## monoclinic Cu2NiSiO5 (C2/m, No. 12)
r²SCAN+U, by a search for non-collinear orders results
net moment with spins free to turn: 0.00 μB per formula unit

## Cs3OI (P63/mmc)
r²SCAN results
density: 4.36 g/cm³
cohesive energy: 2.68 eV/atom

## monoclinic PbPr2Si2Se8 (Cc, No. 9)
r²SCAN results
density: 5.42 g/cm³
energy above competing phases: -17 meV/atom
experiment: PbPr2Si2Se8 (trigonal, R-3c): density 5.603 g/cm³ (calculated from X-ray cell)

## hexagonal lead telluride PbTe (P63/mmc, No. 194)
r²SCAN+rVV10 results
formation energy: -0.45 eV per atom
experiment: PbTe (Fm-3m): formation enthalpy -70.6 kJ/mol (at 298 K)

## CeRu4As12 (Im-3)
r²SCAN results
shear modulus: 89 GPa
Young's modulus: 220 GPa

## orthorhombic hafnium niobium carbide HfNb2C2 (Immm, No. 71)
PBEsol+DMFT at 600 K with a fixed double counting, paramagnetic results
paramagnet's gap by DMFT: 0.0 eV
mass enhancement by DMFT: 1.06
electronic heat capacity coefficient γ by DMFT, per formula unit: 3.5 mJ/(mol K²)
largest instantaneous local moment along one axis by DMFT: 1.68 μB
paramagnet's largest lasting local moment along one axis by DMFT: 0.08 μB

## orthorhombic calcium gallium arsenide CaGaAs (Pnma, No. 62), (101) slab
r²SCAN results
work function: 3.17 eV

## cubic CoSn intermetallic (P213, No. 198), (100) slab, spin-paired calculation
GGA-PBEsol results
work function: 4.38 eV

## tetragonal ZrSiO4 (I41/amd, No. 141)
the RPA on formation and cohesion (on r²SCAN's orbitals) results
cohesive energy by the RPA: 6.78 eV per atom

## CaGeTe2 (P4/mmm)
r²SCAN results
density: 5.12 g/cm³
cohesive energy: 3.53 eV/atom

## A15 Ta3Sn, (310) slab
r²SCAN results
surface energy: 2.22 J/m²

## monoclinic C18H10O3NSF5 (P21, No. 4), (010) slab
r²SCAN+rVV10 results
surface energy: 0.13 J/m²

## monoclinic cadmium gallium telluride Cd3Ga2Te6 (C2, No. 5)
r²SCAN results
formation energy: -0.49 eV per atom

## rhombohedral nickel palladium fluoride NiPdF6 (R-3, No. 148)
HSE06 fit to orders, Monte Carlo results
Curie temperature by the fit to orders in HSE06: 8 K
experiment: Curie temperature 6 K

## monoclinic CaLaNiMoO6 (Pc, No. 7)
r²SCAN+U results
formation energy: -2.65 eV per atom

## franklinite (ZnFe2O4)
HSE06 results
theoretical band gap: 2.42 eV
experiment: optical gap 1.91 eV